In the lab, MgO (periclase, Fm-3m) shows a Debye temperature of 936 K (from elastic constants, from room-temperature mean sound velocity). In the lab, MgO (rock salt, Fm-3m) shows a Poisson's ratio of 0.183 (293 K, Hill average of single-crystal constants, resonance), a longitudinal speed of sound of 9.708 km/s (298 K, Hill average of single-crystal elastic constants, ultrasonic pulse) and a transverse speed of sound of 6.04 km/s (293 K, Hill average of single-crystal constants, resonance). DFT-r2SCAN predicts that magnesium oxide (F-43m) has a Poisson's ratio (Hill average) of 0.341, a longitudinal speed of sound in a polycrystal of 8.227 km/s, a transverse speed of sound in a polycrystal of 4.046 km/s and an elastic Debye temperature of 593.8 K.
PW91 gives NbV3O8 (Immm) a net magnetic moment of 0.33 μB/atom.
DFT (LDA) gives intermetallic AgAu2Sn (F-43m) a density of states within about 0.2 eV of the Fermi level of 0.263 states/eV per atom and a mean Fermi velocity of 9.659 10⁵ m/s.
DFT (LDA) predicts that Cd2CuO2Cl2 (I4/mmm) has a formation energy of -1.03 eV/atom.
PET-OMat-S (machine-learned potential) predicts that yttrium manganese vanadium germanide (YMn3V3Ge6) (P6mm) (remark: without LO-TO splitting) has a highest zone-center phonon frequency of 309 cm-1.
DFT-PBE predicts that intermetallic InPb (Pm-3m) has a volume of 30.1 Å³/atom.
In the lab, TiSi2 (Fddd) shows a volume of 14.14 Å³/atom (diffraction). SevenNet-l3i5 (machine-learned potential) predicts that C54 TiSi2 (Fddd) has a volume of 14.2 Å³/atom.
PET-OMAD-S (machine-learned potential) gives Cu3TaSe3S (R3m) (+1.5% (11-20) biaxial strain) a volume of 21.8 Å³/atom.